Computed values

crystal, space group, system, method, remark, result, experiment
trigonal CdMgO6Zn4, P3, (0001) plane strained biaxially by +3%, r2SCAN meta-GGA, -, V/N 12.8 Å^3/atom, -
orthorhombic CrNiW, Imma, (010) plane strained biaxially by +1%, r2SCAN meta-GGA, -, unit-cell parameter a 4.613 Å; b lattice parameter 4.714 Å; unit-cell edge length c 6.895 Å; ρ 13.05 g/cm^3; mean nearest-neighbour distance 2.468 Å; shortest Cr–X distance (X in the first shell) 2.307 Å, -
Ce2Au2O2TeS, Imma, -, DFT (PBEsol), -, formation enthalpy -1.79 eV/atom, -
rhombohedral C4MgN8Sn3, R-3m, fixed MgZn3C4N8 cell, HSE06 hybrid DFT, -, C11 137.1 GPa; C12 163.4 GPa; C13 233.1 GPa; C33 456.6 GPa; C44 -23.47 GPa, -
Pd5ZnSb, P4/mmm, -, PET-OMAD-S (machine-learned potential), -, bulk modulus 158 GPa, -
trigonal F6LiTiTl, P312, "+3% equibiaxial strain in (0001), other strain components zero", SevenNet-0 (machine-learned potential), -, strain energy 5.382 meV atom⁻¹; average of the two in-plane principal stresses (tension taken as positive) 1.592 GPa, -
BaPb3, R-3m, +1.5% uniaxial strain along [0001], DFT (PBEsol), doubtful, strain energy 1.290 meV atom⁻¹, -
hexagonal O7P2Si, P63/m, (0001) plane strained biaxially by +1%, DFT (PBEsol), -, V/N 11.9 Å^3/atom, unstrained O7P2Si (P21/c): volume = 10.88 Å³/atom (diffraction)
rhombohedral Ag2Co3Nb2, R3m, -, MACE-MPA-0 (machine-learned potential), -, C44 33.67 GPa; Voigt-Reuss-Hill Poisson ratio ν_VRH 0.406; longitudinal wave speed c_L in a polycrystal 4.393 km/s; polycrystalline transverse sound velocity 1.748 km/s; Debye temperature from elastic constants 237.6 K, -
rhombohedral Ca3Ga2O6, R-3c, -, DFT (PBEsol), doubtful, hole effective mass (harmonic mean over directions) 4.072 mₑ, -
NaCaInF6, P3, -, r2SCAN meta-GGA, -, formation enthalpy -3.35 eV/atom, -
tetragonal F6NiTa, P4/mmm, P4/mmm atomic arrangement with 33% mixed pairs, HSEsol, doubtful: it includes the strain energy of another functional's geometry, configurational energy (Fm-3m ordering taken as zero) 213.9 meV atom⁻¹, -